Simulation summary

PET-OMat-S (machine-learned potential) run on 2H-CuAlO2 in P63/mmc, -1.2% biaxial strain in the (0001) plane finished: mean atomic volume = 10 Å³/atom [measured: unstrained CuAlO2 (P63/mmc): volume = 9.99 Å³/atom (diffraction)]
PET-OMat-S+D3(BJ) (machine-learned potential) run on chalcopyrite lithium indium ditelluride in I-42d finished: mean atomic volume = 32 Å³/atom
MACE-MPA-0 (machine-learned potential) run on YGa2 in P6/mmm finished: mean atomic volume = 21 Å³/atom [measured: volume = 21.05 Å³/atom (diffraction)]
LAK run on intermetallic SrPb3 in Pm-3m finished: mean atomic volume = 34 Å³/atom [measured: SrPb3 (P4/mmm): volume = 30.84 Å³/atom (diffraction)]
PET-MAD-S 1.6 (machine-learned potential) run on yttrium scandium indium nitride (Y2ScInN4) in P2/m finished: mean atomic volume = 13 Å³/atom
rSCAN run on rock-salt GeC in Fm-3m finished: mean atomic volume = 10 Å³/atom
PET-OMat-S (machine-learned potential) run on zirconium vanadium nitride (ZrVN2) in P-6m2 finished: mean atomic volume = 10 Å³/atom
PBE run on CoAg in Cmmm finished: mean atomic volume = 15 Å³/atom
r2SCAN run on ordered Ge0.5Si0.5O2 in Cmmm finished: mean atomic volume = 9 Å³/atom
PBE run on ordered GaP0.25As0.75 in R3m finished: mean atomic volume = 23 Å³/atom
MACE-MPA-0 (machine-learned potential) run on intermetallic AuAg2PdIn in R3m, -3.6% biaxial strain parallel to (0001) finished: mean atomic volume = 18 Å³/atom
PBEsol run on BaCoFeAs2 in I-4m2, -1% biaxial strain in the (001) plane finished: mean atomic volume = 19 Å³/atom
PBE+D3 run on gallium indium aluminum arsenide (Ga2InAlAs4) in P3m1 finished: mean atomic volume = 25 Å³/atom
PBEsol run on Mg4TeSe3 in P-43m finished: mean atomic volume = 28 Å³/atom
PBEsol run on In4P3As in Cm finished: mean atomic volume = 26 Å³/atom
r2SCAN run on AlBaGeH in P3m1 finished: mean atomic volume = 22 Å³/atom [measured: volume = 21.32 Å³/atom (300 K, diffraction)]
vdW-DF2 run on Zr4C3N in R-3m, -2.25% biaxial strain in the (0001) plane finished: mean atomic volume = 13 Å³/atom
PET-OMat-S (machine-learned potential) run on Mo in Fm-3m finished: mean atomic volume = 16 Å³/atom [measured: Mo (Im-3m): volume = 15.59 Å³/atom (diffraction)]
PBE run on β-cobalt monoaluminide, at p = 6 GPa finished: mean atomic volume = 11 Å³/atom
PBE run on ordered PdGe0.5Si0.5 in P21/m finished: mean atomic volume = 16 Å³/atom
PBE+U run on zinc niobium vanadium oxide (Zn2NbVO7) in Ima2 finished: mean atomic volume = 13 Å³/atom
PET-MAD-S 1.6 (machine-learned potential) run on intermetallic AgIn in R-3m finished: mean atomic volume = 21 Å³/atom
r2SCAN+D3(BJ) run on PtHfS2Se2 in P3m1 finished: mean atomic volume = 22 Å³/atom
WC run on aluminum molybdenum oxide (Al2MoO6) in P42/mnm finished: mean atomic volume = 10 Å³/atom
MACE-MPA-0 (machine-learned potential) run on lithium scandium oxide (LiScO2) in P63/mmc finished: mean atomic volume = 13 Å³/atom
r2SCAN run on orthorhombic perovskite sodium trifluorozincate, +1.5% biaxial strain parallel to (001) finished: mean atomic volume = 12 Å³/atom [measured: unstrained NaZnF3 (Pnma): volume = 11.72 Å³/atom (293 K, diffraction)]
MACE-MPA-0 (machine-learned potential) run on MoW3VC4N in Cm finished: mean atomic volume = 10 Å³/atom
rev-vdW-DF2 run on ordered W0.5Mo0.5Te2 in P-6m2, +1.5% biaxial strain parallel to (0001) finished: mean atomic volume = 26 Å³/atom
SevenNet-0 (machine-learned potential) run on Al2In2NAs3 in Pm finished: mean atomic volume = 22 Å³/atom
PBE+D3(BJ) run on Hg2Cd4SSe5 in P3m1, +1.6% biaxial strain parallel to (11-20) finished: mean atomic volume = 29 Å³/atom
PBEsol run on delafossite silver cobaltite in R-3m finished: mean atomic volume = 10 Å³/atom
r2SCAN+D3(BJ) run on Ga4Au4SSe7 in P3m1 finished: mean atomic volume = 26 Å³/atom